DFT results

r²SCAN+D3(BJ)-ATM+SOC run on Heusler ScCu2In (space group Fm-3m), +2% biaxial strain in the (001) plane, other dimensions held finished: DOS near E_F (about ±0.2 eV) = 0.357 states/eV per atom, Fermi velocity averaged over the Fermi surface = 6.156 10⁵ m/s, strain energy per atom = 9.255 meV atom⁻¹, mean in-plane stress σ_∥ (positive = tensile) = 4.436 GPa
r²SCAN run on ordered In0.6Al0.4P0.4As0.6 (space group No. 44), under +1.5% shear between [100] and [001] finished: theoretical energy gap = 1.16 eV
GGA-PBEsol run on stannite Cu2ZnGeS4 (space group I-42m), +0.8% uniaxial strain along [001] finished: strain energy per atom = 0.224 meV atom⁻¹, σ (uniaxial, tension positive) = 0.498 GPa
HSE run on W2AlSb3 (space group P-4m2) finished: DOS near E_F (about ±0.2 eV) = 0.597 states/eV per atom
GGA-PBEsol run on BaMgAuGa2 (space group Imm2) finished: bulk modulus = 56 GPa
r²SCAN run on LaBr2I (space group R-3m) finished: hole effective mass (harmonic mean over directions) = 1.325 m_e
DFT-LDA run on Fe (iron) (space group No. 225), pressurized to 5 GPa (remark: doubtful) finished: mean atomic volume = 9.5 Å³ per atom; vs expt.: Fe (Fm-3m) at ambient pressure: volume = 11.58 Å³/atom (diffraction)
DFT-LDA run on ordered K0.5Rb1.5PdH2 (space group No. 38) (remark: doubtful: it includes the strain energy of another functional's geometry) finished: ΔH_mix relative to Rb2PdH2 (I4/mmm) and K2PdH2 (I4/mmm) = 3.956 meV atom⁻¹
vdW-DF2 run on Zr2TiSi6 (space group C222) finished: DOS near E_F (about ±0.2 eV) = 0.503 states/eV per atom
DFT-LDA run on Sr2PtP (space group No. 38) finished: DOS near E_F (about ±0.2 eV) = 0.569 states/eV per atom, Fermi velocity averaged over the Fermi surface = 3.087 10⁵ m/s
HSE run on CSi2Ge2 (space group Cm) finished: DOS near E_F (about ±0.2 eV) = 0.022 states/eV per atom
HSE run on monoclinic Nb6C5 (space group C2/m) finished: mean atomic volume = 12.0 Å³ per atom; vs expt.: volume = 12.00 Å³/atom (diffraction)
GGA-PBEsol run on MgCd2BeS4 (space group Pm) finished: mean atomic volume = 21.2 Å³ per atom
SOGGA run on GaAl2BN4 (space group No. 82), (001) plane strained biaxially by -1% finished: theoretical smallest valence-to-conduction band gap at the same k-point = 2.944 eV
HSE run on PbSnTe2 (space group No. 160) finished: mean atomic volume = 35.0 Å³ per atom
GGA-PBEsol run on TiRu3O8 (space group No. 71) finished: DOS near E_F (about ±0.4 eV) = 0.571 states/eV per atom